Calculations on the lithium thallium vanadium bromide LiTl2VBr6 in P-1 with r2SCAN+U+rVV10 yield an avg. Bader vol. (Li) of 3.6 Å³, an avg. Bader vol. (Tl) of 32.0 Å³, an avg. Bader vol. (V) of 10.1 Å³ and an avg. Bader vol. (Br) of 34.1 Å³.
Calculations on the Nb-Fe-Os-Al compound NbFeOsAl in F-43m with r2SCAN meta-GGA yield an electron DOS mass mde of 0.49 m_e, a conduction band effective density of states Nc at room temperature of 8.7e+18 cm⁻³, an energy of the next conduction band above the lowest one of 0.54 eV, a mh of 0.60 m_e, a mdh* of 1.2 m_e and a Nv at room temperature of 3.2e+19 cm⁻³.
With r2SCAN meta-GGA, we obtain for the Sr-Ga-Sn compound SrGa2Sn4 in Cmmm a nearest-neighbour Ga–Ga distance of 2.53 angstrom, a distance between the nearest gallium and tin atoms of 2.90 angstrom and a distance between the nearest strontium and gallium atoms of 3.40 angstrom.
Calculations on V2Mg3Si4O14 in C2/c with r2SCAN+U yield a ΔHf of -2.9 eV atom⁻¹.
With r2SCAN+U, we obtain for the lanthanum copper manganese oxide La4CuMn3O12 in P-1 an average net Bader charge per La atom of 2.16 e, an average net Bader charge per Cu atom of 1.20 e, an average net Bader charge per Mn atom of 1.86 e and an average net Bader charge per O atom of -1.28 e.
With r2SCAN meta-GGA, we obtain for Ba3Pt3Sn in Cmcm a mean imaginary dielectric constant ε₂ due to interband transitions at wavelengths of 800 to 2500 nm of 23.
Calculations on the chromium vanadium oxide CrVO3 in P-1 with r2SCAN+U yield a ΔHf of -2.4 eV atom⁻¹.
With r2SCAN meta-GGA, we obtain for theta-Ni2Si an electronic density of states at the Fermi level N(EF) of 0.56 per eV per atom.
With r2SCAN meta-GGA, we obtain for the Mg-Rh-Pt compound Mg3Rh2Pt in P4/mmm an occupation n_4d per Rh atom of 8.9, a mean energy of the filled rhodium 4d states measured from the Fermi level of -1.76 eV, an occupation n_5d per Pt atom of 9.4 and a mean energy of the filled platinum 5d states measured from the Fermi level of -3.15 eV.
With r2SCAN+rVV10, we obtain for the potassium protactinium uranium selenide K2PaU2Se6 in C2/m a Nv at room temperature of 9.2e+20 cm⁻³, a VB1–VB2 splitting in the spin channel of the VBM of 0.00 eV and a separation of the valence-band edges of the two spin channels of 2.15 eV.
Calculations on GeSiO4 in I-4 with r2SCAN meta-GGA yield an elastic stiffness C16 of -1.0 GPa.
Calculations on the copper tungsten oxide CuWO4 in P-1 with r2SCAN+U yield an average net Bader charge per Cu atom of 1.31 e, an average net Bader charge per W atom of 3.16 e and an average net Bader charge per O atom of -1.12 e.
With r2SCAN+U, we obtain for ZnMn2(PO4)2·H2O in P2_1/c an atomic volume of 11 Å³ per atom. In experiments on ZnMn2(PO4)2·H2O (P21/c), the volume is 10.78 Å³/atom (296 K, diffraction).
With r2SCAN meta-GGA, we obtain for the Fe-Ni-Rh-Zn compound FeNiRhZn in F-43m a calculated bandgap of 0.0 eV.
Calculations on Tc2Sr2Ge2N in C2/m with r2SCAN meta-GGA yield an ε1 at 633 nm of 4.2 and an imaginary part of the dielectric function at 633 nm of 15.
Calculations on C13H10N2O3 in P-1 with r2SCAN+rVV10 yield an avg. Bader vol. (C) of 9.9 Å³, an avg. Bader vol. (H) of 5.5 Å³, an avg. Bader vol. (O) of 15.2 Å³ and an avg. Bader vol. (N) of 17.2 Å³.